Task: estimate the PET-MAD-S 1.6 (machine-learned potential) result for SnSe [P21/m] (at 1.5 GPa).
Answer: volume per atom 29 Å³ per atom
When SnSe (Fm-3m) at ambient pressure is measured, the volume is 27.27 Å³/atom (diffraction).

Q: What does HISS give for Ti<sub>4</sub>ZnInO<sub>2</sub> [No. 187] (biaxial ε<sub>∥</sub> = +2.4%, (10-10) plane)?
A: The volume per atom is 14 Å³ per atom.

Task: estimate the r²SCAN result for Ti2Pt2Ni2InAl [P-4m2] (-0.5% uniaxial strain along [001]).
Answer: volume per atom 15 Å³ per atom

Task: estimate the EAM (force field) result for TaPt<sub>5</sub> [No. 12] (biaxial ε<sub>∥</sub> = +1.5%, (001) plane).
Answer: volume per atom 16 Å³ per atom

Task: estimate the WC result for AgGaSeTe [No. 24].
Answer: volume per atom 28 Å³ per atom

Q: What does r²SCAN give for rock salt ZrN?
A: The volume per atom is 12 Å³ per atom.
In the lab, ZrN (Fm-3m) shows a volume of 11.99 Å³/atom (diffraction).

Task: estimate the HSE result for TiO [No. 187].
Answer: volume per atom 9 Å³ per atom
Measurements on TiO (Fm-3m) find a volume of 9.89 Å³/atom (diffraction).

Q: What does CHGNet 0.3.0 (machine-learned potential) give for magnetite (Fe3O4) [Fd-3m]?
A: The volume per atom is 11 Å³ per atom.
When Fe3O4 (Fd-3m) is measured, the volume is 10.49 Å³/atom (diffraction).

Task: estimate the r²SCAN result for InAl3P3As [Pmm2] (+1.5% biaxial strain in the (001) plane).
Answer: volume per atom 23 Å³ per atom

Task: estimate the HSE result for Ca<sub>2</sub>La<sub>4</sub>CoNi<sub>3</sub> [No. 8].
Answer: volume per atom 27 Å³ per atom

Q: What does OFR2 give for Ag<sub>2</sub>ZnIn [No. 69]?
A: The volume per atom is 17 Å³ per atom.

Task: estimate the GGA-PBEsol result for SrCo<sub>2</sub>Al<sub>9</sub> [No. 191].
Answer: volume per atom 17 Å³ per atom

Q: What does r²SCAN+SOC give for Ca<sub>4</sub>Ir<sub>3</sub>RhAg<sub>2</sub> [No. 8]?
A: The volume per atom is 21 Å³ per atom.

Task: estimate the HSE06+D3 result for InGaS3 [Cmc21] (+1.5% biaxial strain in the (010) plane).
Answer: volume per atom 23 Å³ per atom

Q: What does r²SCAN+D4 give for AgInGa<sub>4</sub>TeS<sub>3</sub>Se<sub>4</sub> [No. 8]?
A: The volume per atom is 25 Å³ per atom.

Task: estimate the SevenNet-0 (machine-learned potential) result for ZrGeO<sub>4</sub> [No. 65] (biaxial ε<sub>∥</sub> = +0.8%, (010) plane).
Answer: volume per atom 12 Å³ per atom
In experiments on unstrained ZrGeO4 (I41/a), the volume is 10.41 Å³/atom (diffraction).

Q: What does SCAN+rVV10 give for Br3F [Cmc21]?
A: The volume per atom is 27 Å³ per atom.

Task: estimate the PET-MAD-S 1.6 (machine-learned potential) result for SrY<sub>2</sub>F<sub>8</sub> [No. 12] (uniaxial strain ∥ [001]: -1%).
Answer: volume per atom 13 Å³ per atom

Task: estimate the r²SCAN result for NbPd<sub>2</sub>Cu [No. 123].
Answer: volume per atom 15 Å³ per atom

Task: estimate the GGA-PBEsol result for La<sub>2</sub>HfZrO<sub>7</sub> [No. 8].
Answer: volume per atom 18 Å³ per atom

Q: What does GGA-PBEsol give for Pb<sub>7</sub>Ge<sub>4</sub>Si [No. 156]?
A: The volume per atom is 32 Å³ per atom.

Q: What does PET-OMAD-S (machine-learned potential) give for AgAl3As2Te2 [P-4m2] (+1.6% biaxial strain in the (100) plane)?
A: The volume per atom is 27 Å³ per atom.

Q: What does rVV10 give for NaAlP<sub>2</sub>Se<sub>4</sub>S<sub>2</sub> [No. 1]?
A: The volume per atom is 24 Å³ per atom.

Q: What does AM05 give for NbWAu2 [Pmmm]?
A: The volume per atom is 16 Å³ per atom.

Q: What does HSEsol give for MgPd<sub>3</sub>Ni<sub>2</sub> [No. 164]?
A: The volume per atom is 14 Å³ per atom.

Q: What does GGA-PBEsol give for LaPtGe<sub>2</sub>As [No. 107]?
A: The volume per atom is 20 Å³ per atom.

Task: estimate the HSE result for fluorite-type PtSn<sub>2</sub> (biaxial ε<sub>∥</sub> = +1.2%, (110) plane).
Answer: volume per atom 23 Å³ per atom
When unstrained PtSn2 (Fm-3m) is measured, the volume is 22.25 Å³/atom (diffraction).

Q: What does r²SCAN+D3(BJ) give for CdI2-type SiS2 [P-3m1] (+2.25% uniaxial strain along [11-20])?
A: The volume per atom is 18 Å³ per atom.
Experimentally, unstrained SiS2 (I-42d) has a volume of 21.34 Å³/atom (diffraction).

Q: What does GGA-PBEsol give for Co3PtSi8 [Pm-3m]?
A: The volume per atom is 13 Å³ per atom.

Task: estimate the DFT-LDA result for Cd5SSe2Te2 [R3m].
Answer: volume per atom 23 Å³ per atom

Q: What does GGA-PBEsol give for Ba<sub>4</sub>SbI<sub>5</sub> [No. 12]?
A: The volume per atom is 49 Å³ per atom.

Task: estimate the PET-MAD-S 1.6 (machine-learned potential) result for MgYSn<sub>2</sub> [No. 123].
Answer: volume per atom 24 Å³ per atom